Compound	Symmetry	Case	experimental value	Method	Remark	Result
layered α-LiAlO2	-	(0001) in-plane biaxial strain of +2.4%, no out-of-plane cell relaxation	-	HSE06 hybrid DFT	-	computed energy band gap 7.58 eV
O3-NaNiO2	R-3m	-	NaNiO2 (C2/m): volume = 9.98 Å³/atom (diffraction)	MACE-MPA-0 (machine-learned potential)	-	V/N 10.3 Å³ per atom
rock-salt ZnO	Fm-3m	-	-	DFT (PBEsol)	-	relative energy vs. the sphalerite-type polymorph 103.4 meV per atom
Mo4Se3Te5	Pm	at 4 GPa	-	r²SCAN+D3(BJ)	doubtful: the average over energy may be far from the value at the Fermi level itself, and can even change the other way	density of states within about 0.4 eV of the Fermi energy 0.294 states/eV per atom
Pt3NiGe2Si2	No. 6	ε_biax = +1% in the (100) plane	-	DFT (PBE)	-	V/N 15.7 Å³ per atom
CdZn2S3	P3m1	-0.8% biaxial strain in the (0001) plane	-	DFT (PBEsol)	-	me* 0.15 m_0
ε-InSe	No. 187	(0001) in-plane biaxial strain of +3%, no out-of-plane cell relaxation	unstrained InSe (P-6m2): highest zone-centre phonon = 226 cm⁻¹ (Raman scattering)	PET-OMAD-S+D3(BJ) (machine-learned potential)	without LO-TO splitting	highest Γ-point phonon frequency 214 cm^-1
B2 MnZn	-	ε_biax = +1.6% in the (001) plane	unstrained Mn0.50Zn0.50 (alloy, β1, CsCl type, Pm-3m): ordered moment = 3.4 μB (for Mn, canted, total Mn moment, neutron diffraction)	optB88-vdW	-	density of states within about 0.4 eV of the Fermi energy 0.683 states/eV per atom; max. atomic spin moment ms 3.278 Bohr magnetons
VCoNiSi	No. 119	P = 16 GPa	-	DFT (PBE)	-	density of states within about 0.4 eV of the Fermi energy 0.926 states/eV per atom
Zr3VCN3	No. 38	-	-	SCAN	doubtful	V/N 11.6 Å³ per atom
ordered Sn0.5Ge0.5Bi2Te4	-	2D sheet	-	r2SCAN meta-GGA	doubtful: it includes the strain energy of another functional's geometry	E_f -0.22 eV atom⁻¹
ordered Zr0.25Ti0.75O2	No. 3	-	-	MACE-MPA-0 (machine-learned potential)	-	E_f -3.25 eV atom⁻¹
TiCrC2	R-3m	-	-	DFT (PBE)	-	density of states within about 0.2 eV of the Fermi energy 0.477 states/eV per atom; average band velocity magnitude at EF 2.893 10⁵ m/s
GaAlPBi	No. 25	-	-	DFT (PBE)	-	Voigt–Reuss–Hill shear modulus 29.43 GPa; Hill Young's modulus EH 74.37 GPa; ν (Hill average) 0.264; speed of sound (longitudinal, polycrystalline) 4.168 km/s; transverse wave speed cT in a polycrystalline solid 2.361 km/s; Debye temperature from elastic constants 262.3 K
TiMoN	No. 14	-	-	DFT (PBEsol)	-	E_f -0.98 eV atom⁻¹
NaLiB2O4	I-4	-	-	SCAN	-	me* 0.64 m_0
MgNiPCl	No. 119	-	-	DFT-LDA	-	density of states within about 0.2 eV of the Fermi energy 0.715 states/eV per atom
Na2ZnO2	P21/c	-	Na2ZnO2 (phase not stated): formation enthalpy = -188 kcal/mol (298 K)	MACE-MPA-0 (machine-learned potential)	-	E_f -1.49 eV atom⁻¹
D8m W5Si3	-	uniaxial strain ε = -1% along [001]	-	DFT-LDA	-	V/N 13.9 Å³ per atom
NbRuSb half-Heusler	-	-	-	DFT (PBE)	-	V/N 19.7 Å³ per atom
In2GaAs3	No. 119	-	-	revPBE+D3	-	K0 57 GPa
perovskite CsCdF3	-	-	-	PBE+D4	-	min. optical phonon freq. at Γ (imag. as negative) 77.51 cm^-1; one-third of the trace of the high-frequency dielectric tensor 2.604; long-wavelength index of refraction (isotropic average) 1.614; refractive index difference ne − no 0.000
YCuS2O8	No. 38	-	-	DFT-LDA	-	V/N 12.5 Å³ per atom
rock-salt VN	No. 225	-	-	GFN1-xTB (tight binding)	without LO-TO splitting	highest Γ-point phonon frequency 350 cm^-1
YRh2Si2	No. 139	P = 4 GPa	-	revTPSS	-	V/N 15.7 Å³ per atom
YAlN2	No. 8	cell parameters taken from InAlN2	-	DFT (PBE)	-	computed minimum direct band gap 2.322 eV
HfPtSi	F-43m	-	-	PET-OMat-S+D3(BJ) (machine-learned potential)	-	E_f -1.00 eV atom⁻¹
ordered GaP0.25As0.75	No. 38	-	-	PBEsol+SOC	-	mh* (harmonic average over directions) 0.062 m_0
ordered Hf0.5Ti0.5O2	No. 12	ε_biax = -1.6% in the (001) plane	unstrained Hf0.5Ti0.5O2 (Pbcn): density = 7.21 g/cm³	DFT (PBEsol)	-	length of lattice vector a 10.58 Å; b 3.816 Å; c 7.788 Å; theoretical density 6.509 g/cc; mean distance to the closest neighbouring atom 1.957 Å; min. Ti–1NN distance 1.939 Å
wurtzite SnC	-	-	-	GLLB-SC	-	mh* (harmonic average over directions) 0.221 m_0
ScAlN2	I41/amd	+0.8% biaxial strain in the (001) plane	-	SevenNet-0 (machine-learned potential)	-	total energy per atom referenced to zero strain 1.591 meV per atom; mean biaxial stress (tension positive) 3.092 GPa
InAl2P2As	P3m1	+1.12% shear strain between [1-100] and [11-20]	-	LAK	-	computed energy band gap 1.38 eV